DFT results

Q: What does GGA-PBE give for MgRuP2 (space group R3m)?
A: The unit cell dimension a is 3.824 Å, the cell length c is 19.71 Å, the D_calc is 3.738 g/cm3 and the average nearest-neighbour interatomic distance is 2.318 Å.

Task: estimate the GGA-PBEsol result for WC (space group P63mc).
Answer: D_calc 13.16 g/cm3, average nearest-neighbour interatomic distance 1.972 Å, unit cell dimension a 3.091 Å, cell length c 5.973 Å and mean distance between the carbon site and the 4 closest atoms 2.033 Å
When WC (P-6m2) is measured, the density is 15.8 g/cm³ (ceramic, sintered).

Task: estimate the PW91 result for ordered Ge1.5Si1.5N4 (space group R3).
Answer: calculated band gap 3.10 eV

Task: estimate the GGA-PBEsol result for gamma-Nb4N3 (space group I4/mmm) (-3.6% biaxial strain in the (001) plane).
Answer: mean atomic volume 11.0 A^3/atom

Task: estimate the Stillinger-Weber (force field) result for ordered Hg0.5Zn0.5Se (space group P3m1) (ordering with P3m1 symmetry, 25% of pairs unlike).
Answer: mean atomic volume 25.3 A^3/atom

Task: estimate the HSE result for InGa3N3As (space group P3m1).
Answer: calculated band gap 0.00 eV

Task: estimate the r²SCAN result for CaCO3 (space group Pnma) (-1.6% biaxial strain parallel to (001)).
Answer: unit cell dimension a 6.496 Å, lattice parameter b 8.381 Å, cell length c 4.555 Å, D_calc 2.681 g/cm3, average nearest-neighbour interatomic distance 1.502 Å and d_min(C–first shell) 1.284 Å
Experimentally, CaCO3 (Pnma) has a = 7.15, b = 8.48, c = 4.13 Å (diffraction, on the paper's own axes). Experimentally, unstrained CaCO3 (aragonite, Pnma) has a density of 2.93 g/cm³ (mineral specific gravity).

Q: What does PET-OMAD-S (machine-learned potential) give for KBiHf2O6 (space group Amm2)?
A: The mean atomic volume is 14.0 A^3/atom.

Task: estimate the GGA-PBEsol result for Pb3P2As4I4 (space group P3m1) (remark: doubtful: it includes the strain energy of another functional's geometry).
Answer: enthalpy of formation 0.17 eV atom⁻¹

Q: What does RPBE give for Y2ScInN4 (space group C2/m)?
A: The average electron effective mass is 0.38 m_e.

Q: What does revPBE give for Li3Cd (space group Fm-3m)?
A: The mean atomic volume is 19.2 A^3/atom.

Q: What does r²SCAN give for rutile-type TaO2 (+0.5% biaxial strain parallel to (001))?
A: The D(E) averaged from about 0.2 eV below to about 0.2 eV above E_F is 0.346 states/eV per atom, the energy difference ΔE with respect to the unstrained lattice is 0.826 meV per atom and the mean in-plane stress (negative in compression) is 2.673 GPa.